| formula | symmetry | system | method | cell volume per atom [A^3/atom] | expt. |
|---|---|---|---|---|---|
| rhombohedral AgAuZnLa | R3m | - | r²SCAN+SOC | 22 | - |
| tetragonal PdCo2Mn | P4mm | - | DFT (PBEsol) | 12 | - |
| trigonal HgGeS | P3m1 | - | rVV10 | 26 | - |
| orthorhombic P2S2Se | Immm | - | r2SCAN meta-GGA | 19 | - |
| tetragonal Ag4NaCl5 | I4/mmm | +1.5% uniaxial strain along [001] | DFT (PBEsol) | 21 | - |
| L21 Ni2MnSb | - | - | OFR2 | 13 | volume = 13.50 Å³/atom (diffraction) |
| orthorhombic YLaTe2N6 | Amm2 | - | r2SCAN meta-GGA | 15 | - |
| monoclinic HgZn2AsI3 | Pm | - | HSE06 hybrid DFT | 36 | - |
| Cd3S2Se | R3m | - | r2SCAN meta-GGA | 27 | - |
| tetragonal InZrSc2 | P4/mmm | +1% biaxial strain in the (001) plane | DFT (PBEsol) | 22 | - |
| Y3PdZn2 | P-3m1 | - | HSE06 hybrid DFT | 23 | - |
| monoclinic Mo2YLaN6 | Pm | - | r2SCAN meta-GGA | 16 | - |
| orthorhombic Rh3PdTi4La2 | Amm2 | - | PET-MAD-S 1.6 (machine-learned potential) | 20 | - |
| trigonal Al3AsSb2 | P3m1 | at 1 GPa | TPSS | 27 | - |
| MgHgZn2S4 | R3m | - | DFT (PBEsol) | 21 | - |
| tetragonal CuHfSc2 | P4/mmm | - | MACE-MPA-0 (machine-learned potential) | 20 | - |
| tetragonal MnCs2Cl5Br | I4mm | - | HSE06 hybrid DFT | 33 | - |
| rhombohedral CuPtSr2 | R3m | - | HSE06 hybrid DFT | 33 | - |
| tetragonal AlPd6Ta | P4/mmm | - | PET-OMat-S (machine-learned potential) | 15 | - |
| tetragonal SnCdLi2S4 | I-42m | -3% biaxial strain in the (001) plane | DFT (PBEsol) | 22 | unstrained SnCdLi2S4 (Pmn21): volume = 22.48 Å³/atom (296 K, diffraction) |
| cubic Al2La6NO | Fm-3m | - | DFT-LDA | 24 | - |
| cubic BeSe2 | Pa-3 | - | N12 | 17 | - |
| CrCu2ScN | P4/mmm | - | PET-OMat-S (machine-learned potential) | 13 | - |
| hexagonal Pd2AsTe | P-6m2 | - | MACE-MPA-0 (machine-learned potential) | 20 | - |
| hexagonal NaIF2 | P63/mmc | - | PBEsol+D3(BJ) | 20 | - |
| rhombohedral ordered Mg0.4Zn0.6S0.2Te0.8 | R3m | - | DFT-LDA | 28 | - |
| tetragonal GaCu2Zn4 | I4/mmm | - | DFT (PBEsol) | 14 | - |
| La3Mg2Ga | P-3m1 | - | DFT (PBEsol) | 28 | - |
| triclinic ordered TiS2Br1.5Cl0.5 | P1 | - | DFT-LDA | 22 | - |
| Fr2CuAgTiS4 | C222 | +2% uniaxial strain along [010] | PET-MAD-S 1.6+D3(BJ) (machine-learned potential) | 27 | - |
| trigonal Sn2CuNiCo | P3m1 | +2% biaxial strain in the (11-20) plane | CHGNet 0.3.0 (machine-learned potential) | 16 | - |
| monoclinic ordered In0.75Ga0.25As0.75Sb0.25 | Pm | - | r2SCAN meta-GGA | 29 | - |